Calculated properties

[r²SCAN] chalcopyrite AgInS₂: average volume per atom = 24.6 A^3/atom [experiment: volume = 24.16 Å³/atom (diffraction)]